{"formula": "molybdenite (moly disulfide)", "sg": "#194", "xc": "LDA", "computed maximum gap around the Fermi energy [eV]": 0.701, "computed E_gap (HOMO-LUMO) [eV]": 0.701}
{"formula": "ordered In0.5Ga0.5N", "sg": "#26", "xc": "PBE", "computed maximum gap around the Fermi energy [eV]": 0.572, "computed E_gap (HOMO-LUMO) [eV]": 0.572, "experimental value": "In0.5Ga0.5N (alloy, wurtzite, P63mc): band gap = 1.75 eV (film, 295 K, optical absorption)"}
{"formula": "ordered InP0.6As0.4", "sg": "#8", "xc": "HSE06+D3(BJ)", "computed maximum gap around the Fermi energy [eV]": 1.066, "computed E_gap (HOMO-LUMO) [eV]": 1.066, "experimental value": "InP0.6As0.4 (alloy, F-43m): band gap = 0.93 eV (film, 4 K, photoluminescence)"}
{"formula": "ordered Ga0.5Al0.5N", "sg": "#156", "xc": "r²SCAN", "computed maximum gap around the Fermi energy [eV]": 3.533, "computed E_gap (HOMO-LUMO) [eV]": 3.533}
{"formula": "corundum-type diindium trioxide", "case": "neutral vacant oxygen site (Va_O), 40-atom host supercell", "xc": "revPBE+D3(BJ)", "computed maximum gap around the Fermi energy [eV]": 1.144, "computed E_gap (HOMO-LUMO) [eV]": 1.144, "experimental value": "undoped In2O3 (corundum type, R-3c): band gap = 3.0 eV (approximate)"}
{"formula": "HgCaOS", "sg": "#186", "case": "fluorine dopant on an oxygen site (F_O), ε_biaxial = +1.6%, strain plane (0001) in the ordered-cell basis, F doping level 25%", "xc": "HSE06", "computed maximum gap around the Fermi energy [eV]": 0.288, "computed E_gap (HOMO-LUMO) [eV]": 0.000}
{"formula": "ordered GaP0.5As0.5", "sg": "#156", "xc": "PBE", "computed maximum gap around the Fermi energy [eV]": 0.701, "computed E_gap (HOMO-LUMO) [eV]": 0.701, "experimental value": "GaP0.5As0.5 (alloy, F-43m): band gap = 2.05 eV"}
{"formula": "Ti2ZrPb3O9", "sg": "#99", "case": "neutral vacant oxygen site (Va_O) (site 1 of 6), 30-atom host supercell", "xc": "vdW-DF-cx", "computed maximum gap around the Fermi energy [eV]": 0.896, "computed E_gap (HOMO-LUMO) [eV]": 0.762}
{"formula": "TiSi2O6", "sg": "C2", "case": "N substituting for O (site 3 of 3), 1 in 24", "xc": "HSE06", "remark": "doubtful", "computed maximum gap around the Fermi energy [eV]": 2.481}
{"formula": "BiIn2SbTe6", "case": "neutral In vacancy (site 2 of 2) in a sheet, 20-atom cell", "xc": "HSE06", "computed maximum gap around the Fermi energy [eV]": 0.534, "computed E_gap (HOMO-LUMO) [eV]": 0.000}
{"formula": "normal spinel magnesium orthostannate", "case": "vanadium dopant on a tin site, 1 out of 4", "xc": "PBEsol", "remark": "doubtful: the moment doesn't fit the electron count, so bands are partly filled on this k-mesh", "computed maximum gap around the Fermi energy [eV]": 2.446, "computed E_gap (HOMO-LUMO) [eV]": 0.000}
{"formula": "disilicon dinitride oxide (Si2N2O)", "sg": "#36", "xc": "HSE06@PBE", "computed maximum gap around the Fermi energy [eV]": 6.505, "computed E_gap (HOMO-LUMO) [eV]": 6.505}
{"formula": "β-trigermanium tetranitride", "case": "oxygen dopant on a nitrogen site (O_N) (site 2 of 2), 1 out of 16", "xc": "PBE+D3", "computed maximum gap around the Fermi energy [eV]": 1.574, "computed E_gap (HOMO-LUMO) [eV]": 0.000}
{"formula": "CdPb5Te6", "sg": "#2", "case": "neutral vacant tellurium site (Va_Te) (next to 6 Pb), 24-atom host supercell", "xc": "PBE", "computed maximum gap around the Fermi energy [eV]": 0.400, "computed E_gap (HOMO-LUMO) [eV]": 0.065}
{"formula": "gallium monoselenide (GaSe)", "case": "neutral vacant selenium site (Va_Se) (site 2 of 3) in a sheet, 36-atom host supercell", "xc": "PBEsol", "computed maximum gap around the Fermi energy [eV]": 1.292, "computed E_gap (HOMO-LUMO) [eV]": 1.292}
{"formula": "SnPbO2", "sg": "#119", "case": "neutral vacant lead site (Va_Pb), 32-atom host supercell", "xc": "PBE", "computed maximum gap around the Fermi energy [eV]": 0.743, "computed E_gap (HOMO-LUMO) [eV]": 0.000}
{"formula": "NaAg2Br2I", "sg": "P3m1", "xc": "HSE06", "computed maximum gap around the Fermi energy [eV]": 2.599, "computed E_gap (HOMO-LUMO) [eV]": 2.599}
{"formula": "ordered Mo0.5W0.5S2", "sg": "#187", "case": "biaxially strained by -1% in the (0001) plane", "xc": "PBE0", "computed maximum gap around the Fermi energy [eV]": 2.313, "computed E_gap (HOMO-LUMO) [eV]": 2.313, "experimental value": "unstrained Mo0.5W0.5S2 (alloy, P63/mmc): band gap = 1.4 eV (photoluminescence at ambient conditions)"}
{"formula": "TaNbO5", "sg": "Pm", "case": "neutral O vacancy (next to 1 Nb and 2 Ta), 28-atom cell", "xc": "HSE06", "computed maximum gap around the Fermi energy [eV]": 2.423, "computed E_gap (HOMO-LUMO) [eV]": 0.749}
{"formula": "GeBi2Te4", "case": "sheet, under +1% of biaxial strain in its plane", "xc": "PW91", "computed maximum gap around the Fermi energy [eV]": 0.895, "computed E_gap (HOMO-LUMO) [eV]": 0.895}
{"formula": "ordered Ga0.25Al0.75Sb", "sg": "#160", "xc": "PBE", "computed maximum gap around the Fermi energy [eV]": 0.489, "computed E_gap (HOMO-LUMO) [eV]": 0.489}
{"formula": "InBi3S3Se3", "sg": "#8", "xc": "PBE+D3(BJ)", "computed maximum gap around the Fermi energy [eV]": 0.461, "computed E_gap (HOMO-LUMO) [eV]": 0.461}
{"formula": "ordered Ga0.2Al0.8P0.2As0.8", "sg": "#160", "case": "neutral gallium antisite on the phosphorus site (Ga_P), 40-atom host supercell", "xc": "PBE", "remark": "doubtful: the moment doesn't fit the electron count, so bands are partly filled on this k-mesh", "computed maximum gap around the Fermi energy [eV]": 0.341, "computed E_gap (HOMO-LUMO) [eV]": 0.000}
{"formula": "B3P2As", "sg": "#44", "case": "sulfur dopant on an arsenic site (S_As), 1 out of 5", "xc": "r²SCAN", "computed maximum gap around the Fermi energy [eV]": 1.350, "computed E_gap (HOMO-LUMO) [eV]": 0.000}
{"formula": "ordered Zr0.5Ti0.5GeO4", "sg": "#71", "xc": "PBE", "computed maximum gap around the Fermi energy [eV]": 1.343, "computed E_gap (HOMO-LUMO) [eV]": 1.343}
{"formula": "enargite-type copper(I) tetrathiophosphate", "case": "neutral sulfur antisite on the copper site (S_Cu) (site 2 of 2), 32-atom host supercell", "xc": "TPSS", "computed maximum gap around the Fermi energy [eV]": 0.699, "computed E_gap (HOMO-LUMO) [eV]": 0.107}
{"formula": "MgSn2GeO4", "sg": "Pm", "xc": "r2SCAN+rVV10", "computed maximum gap around the Fermi energy [eV]": 1.037, "computed E_gap (HOMO-LUMO) [eV]": 1.037}
{"formula": "ordered Hf0.5Zr0.5GeO4", "sg": "#5", "xc": "revTPSS", "computed maximum gap around the Fermi energy [eV]": 4.257, "computed E_gap (HOMO-LUMO) [eV]": 4.257}
{"formula": "SiO2", "sg": "R32", "case": "Bi substituting for Si, 1 in 9", "xc": "LAK", "computed maximum gap around the Fermi energy [eV]": 3.274, "computed E_gap (HOMO-LUMO) [eV]": 0.914, "experimental value": "undoped SiO2 (amorphous, fused silica): band gap = 8.9 eV"}
{"formula": "TiGeC2", "sg": "P63mc", "case": "Ga substituting for Ge, 1 in 8", "xc": "WC", "remark": "doubtful", "computed maximum gap around the Fermi energy [eV]": 0.859}
{"formula": "GaAlO3", "sg": "R3c", "xc": "HSE06@PBE", "computed maximum gap around the Fermi energy [eV]": 5.687, "computed E_gap (HOMO-LUMO) [eV]": 5.687, "experimental value": "GaAlO3 (alloy, R-3c): band gap = 6.45 eV (film, XPS energy-loss onset)"}
{"formula": "ordered W0.5Mo0.5SSe", "sg": "#160", "case": "chlorine dopant on a sulfur site (Cl_S) (next to 3 W), 1 out of 8", "xc": "PBE+D3(BJ)", "computed maximum gap around the Fermi energy [eV]": 0.604, "computed E_gap (HOMO-LUMO) [eV]": 0.000, "experimental value": "W0.5Mo0.5SSe (alloy, P63/mmc): optical gap = 1.74 eV (nanostructure, UV-Vis absorbance)"}